DFT results

crystal  space group  theory  remark  result  measured
orthorhombic Fe4NiZnB4  Pmm2, #25  r2SCAN meta-GGA  -  G-modulus 128 GPa; Young's modulus E 319 GPa  -
orthorhombic ScRhB4  Cmmm, #65  GGA-PBE  -  incompressibility 227 GPa  -
monoclinic aluminum selenide  Cc, #9  r2SCANh  -  mean atomic volume 25 Å³ per atom  volume 24.63 Å³/atom (diffraction)
Fe2O(PO4)  C2/c  r2SCAN+U  -  E_f -2.1 eV per atom  -
triclinic HAsOBr2  P-1, #2  HSE06 hybrid DFT  -  calculated Eg^dir 4.62 eV  -
hexagonal KBi2  P6_3/mmc, #194  GGA-PBE  -  total magnetic moment per atom 0.0 μB/atom  -
hexagonal NaLiTe  P6_3/mmc, #194  r2SCAN+rVV10  -  total magnetic moment per atom 0.0 μB/atom  -
trigonal manganese(III) fluoride  P312, #149  r2SCAN+U  the magnetic order is undecided  largest atom-resolved magnetic moment 4.26 μB; Js 0.78 T; energy change from FM to the most stable non-FM ordering 0.0 meV per magnetic atom  MnF3 (monoclinic, C2/c): ordered moment 4 μB (for Mn, 4.2 K)
trigonal sodium tellurite  P3_1, #144  GGA-PBE  -  calculated density 3.90 g/cm^3; energy relative to competing phases 49 meV/atom; E_coh 3.76 eV per atom  -
Cu7PbSn  P4/nmm  r2SCAN meta-GGA  -  calculated density 9.15 g/cm^3; energy relative to competing phases 50 meV/atom; E_coh 3.65 eV per atom; DOS(EF) 0.31 per eV per atom  -
monoclinic P2O2F4  P2_1/m, #11  r2SCAN+D4  -  mean atomic volume 15 Å³ per atom  -
tetragonal BaMgSi  P4/nmm, #129  GGA-PBE  -  calculated density 3.70 g/cm^3; E_coh 3.05 eV per atom; DOS(EF) 0.10 per eV per atom  density 3.81 g/cm³ (anti-PbFCl type, directly measured density)